Calculated properties

crystal  space group  system  method  remark  result  observed
Nb2Pt3  Immm  (001) surface, 21.2 Å film  rev-vdW-DF2  -  workfunction 5.47 eV  -
Ba₂CuP₂O₈  C2/m, no. 12  -  DFT-HSE06  not the ground state  unit cell dimension a 12.19 angstrom; length of lattice vector b 5.146 angstrom; c-axis length 6.929 angstrom; calculated density 4.190 g/cm³; avg. NN distance r_NN 1.735 angstrom; conventional unit cell angle β 105.5 deg  a = 12.16, b = 5.133, c = 6.885 Å (on the paper's own axes)
MgIrZn  C2/m, no. 12  neutral Mg antisite on the Zn site (Mg_Zn), 36-atom cell, μ_i = μ_i(pure element)  DFT-r2SCAN  -  E_f 0.47 eV  -
Ti₄Pt₃  R-3, no. 148  Mo at the Ti position (Mo_Ti) (site 2 of 3), sublattice concentration 1/16  MACE-MPA-0 (machine-learned potential)  -  substitution energy E_sub 0.20 eV  -
Cs5F4Cl  C2/m  (110) surface, 8.1 Å film  DFT-r2SCAN  -  calculated E_g (direct) 4.925 eV  -
Mg₄LaGa₃  P4/mmm, no. 123  neutral Ga antisite on the Mg site (Ga_Mg), supercell of 32 atoms  DFT-PBEsol  -  electronic DOS in a window of about ±0.4 eV centered on the Fermi energy 0.340 states/eV per atom  -
HfZr₂Se₃Te₃  Cm, no. 8  2D sheet, N = 2 layers  r2SCAN+SOC  -  workfunction 4.98 eV  -
La₂PAs  P4/mmm, no. 123  neutral P interstitial (Pᵢ), 32-atom cell, μ_i = μ_i(pure element)  DFT-PBEsol  -  E_f 1.08 eV  -
ScBiS₃(100) slab  P2₁/m, no. 11  slab thickness = 6.1 Å  BEEF-vdW  -  ionization energy 6.20 eV  -
Ti₂TaGe₆(001) slab  C222, no. 21  slab thickness = 13.5 Å  DFT-r2SCAN  -  E_surf 1.66 J m-2  -
YSc₂GaN₄  Pm, no. 6  neutral N monovacancy (V_N) (next to 1 Ga, 1 Sc and 2 Y), supercell of 32 atoms  DFT-r2SCAN  -  net spin magnetic moment per cell 1 μB; largest single-site spin moment (m_max) 0.071 μB  -
Ti₄CoBi₂(101) slab  I4/mcm, no. 140  slab thickness = 10.9 Å  DFT-HSE06  -  calculated VBM–CBM gap 0.00 eV  -